Within DFT (r2SCAN), MgCoNi3O8 [R-3m] (+1.5% biaxial strain in the (11-20) plane) is found to have a density of states within about 0.4 eV of the Fermi level of 0.659 states/eV per atom, an energy relative to the unstrained cell of 3.274 meV/atom and a mean in-plane stress, positive in tension of 3.414 GPa.

BiS2 [C2/m] was studied in HSE06+D3, where its calculated band gap equals 1.78 eV. In experiments on it, the band gap is 1.1 eV (monoclinic high-pressure phase, powder, UV-Vis-NIR spectroscopy).

TlNaZn3O4 [Cm] was studied in DFT (r2SCAN), where its volume equals 13.9 Å³/atom.

Ag2ZnSiSSe3 [Cm, no. 8] (-2.4% biaxial strain in the (001) plane) was studied in DFT (r2SCAN), where its energy relative to the unstrained cell equals 2.967 meV/atom and its mean in-plane stress, positive in tension equals -0.776 GPa.

Pb2NbN3 [C2/c] was studied in DFT (r2SCAN), where its density equals 8.158 g/cm³, its mean distance to the nearest neighbour equals 2.105 Å, its lattice constant a equals 6.119 Å, its lattice constant b equals 11.14 Å, its lattice constant c equals 13.12 Å and its β of the conventional cell equals 90.02 °.

LaYTa2O8 [P2, no. 3] was studied in DFT (PBEsol), where its calculated smallest direct gap equals 4.122 eV.

Ga2Al3BAs6 [Cm, no. 8] (-1.2% biaxial strain in the (010) plane) was studied in DFT (r2SCAN), where its longest distance from As to its first shell of neighbours equals 2.511 Å and its strain normal to the (010) plane equals 0.700 %.

Within DFT (r2SCAN), MgCdCu3Sn [P63mc, no. 186] is found to have a formation energy of -0.05 eV/atom.

Within DD-PBE0, CaHfO3 [P63/mmc, no. 194] is found to have a calculated band gap of 5.81 eV.

Within hybrid DFT (HSE06), Tl2SnF6 [Fm-3m, no. 225] is found to have a calculated smallest direct gap of 5.650 eV.

SnTiF6 [Fm-3m, no. 225] was studied in DFT (LDA), where its mean electron effective mass equals 2.95 m_e.

Cd2Hg4Se3Te3 [P3m1, no. 156] was studied in DFT (r2SCAN), where its bulk modulus equals 44 GPa.

Within SevenNet-l3i5 (machine-learned potential), Ta3WAl12 [Immm, no. 71] (+2% biaxial strain in the (001) plane) is found to have a volume of 16.1 Å³/atom.

Within PET-MAD-S 1.6 (machine-learned potential), ordered Pb3Zn2Se2Te0.5S2.5 [Pm, no. 6] is found to have a formation energy of -0.69 eV/atom.

Sr2Ir4CuSb3 [P-4m2, no. 115] was studied in SevenNet-l3i5 (machine-learned potential), where its bulk modulus equals 113 GPa.

Within hybrid DFT (HSE06), KAgC2N2 [R-3m, no. 166] is found to have a mean electron effective mass of 0.88 m_e.

Within DFT (PBEsol), Eu2HgSeTe2 [I4/mmm, no. 139] is found to have a density of 7.678 g/cm³, a mean distance to the nearest neighbour of 3.010 Å, a lattice constant a of 4.371 Å, a lattice constant c of 18.98 Å and a mean distance from the Eu site to its 6 nearest neighbours of 3.108 Å.

Rh3Ag2Cu2 [I4mm, no. 107] was studied in TPSS, where its density of states within about 0.2 eV of the Fermi level equals 0.976 states/eV per atom.

ordered Ta0.75Nb0.25Co2Ga [Pm-3m, no. 221] (spins alternating (110) planes) was studied in MS-B86bl, where its net magnetic moment equals 0.00 μB/atom.

Within PET-MAD-S 1.6 (machine-learned potential), a freestanding sheet of ordered SnS0.5Se0.5 (+2.25% biaxial strain in its plane) (remark: doubtful: it relaxed to a cell whose proportions differ from the given one's by over 8%) is found to have an energy relative to the unstrained cell of 5.468 meV/atom and a mean in-plane stress, positive in tension of 0.786 N/m.

Sr2MgO2I2 [C2/m, no. 12] (+2% biaxial strain in the (001) plane, other dimensions held) was studied in hybrid DFT (HSE06), where its mean distance to the nearest neighbour equals 2.441 Å, its shortest distance from Mg to its first shell of neighbours equals 1.921 Å and its longest distance from Mg to its first shell of neighbours equals 1.921 Å.

Within GFN1-xTB (tight binding), WZ InP (-2.4% biaxial strain in the (10-10) plane) is found to have an energy relative to the unstrained cell of 11.21 meV/atom and a mean in-plane stress, positive in tension of -2.815 GPa.

Within DFT (r2SCAN), Ti2TaFe [P4/mmm, no. 123] is found to have a density of states within about 0.2 eV of the Fermi level of 0.752 states/eV per atom and a mean Fermi velocity of 3.500 10⁵ m/s.

Rb6H4ClF [C2/m] was studied in PET-MAD-S 1.6 (machine-learned potential), where its volume equals 27.5 Å³/atom.

HfFePtSi2 [I-4m2, no. 119] was studied in DFT (r2SCAN), where its bulk modulus equals 209 GPa.

Within DFT (PBEsol), Mn3Ga5 [Pmmm, no. 47] is found to have a net magnetic moment of 0.94 μB/atom.

TaNbO5 [P4/nmm] was studied in DFT (r2SCAN), where its volume equals 14.1 Å³/atom.

Within SevenNet-0 (machine-learned potential), CaMgAg3AuIn2 [R-3m] (remark: doubtful: the cells may differ in a second way, such as a distortion that only some of them made, so their differences needn't come from the stated change) is found to have an energy relative to the Cm order of 1.945 meV/atom.

Cu7Cd [Fm-3m, no. 225] (at 10 GPa) was studied in optB88-vdW, where its density of states within about 0.2 eV of the Fermi level equals 0.301 states/eV per atom.

Within DFT (r2SCAN), Ti3Cu4 [I4/mmm] is found to have a net magnetic moment of 0.06 μB/atom.

MgZnC [P4222, no. 93] was studied in DFT (PBEsol), where its formation energy equals 0.44 eV/atom.

Within DFT (PBEsol), Co4N [Pm-3m, no. 221] (+2% uniaxial strain along [001], other dimensions held) is found to have an energy relative to the unstrained cell of 5.308 meV/atom and a uniaxial stress, positive in tension of 8.376 GPa.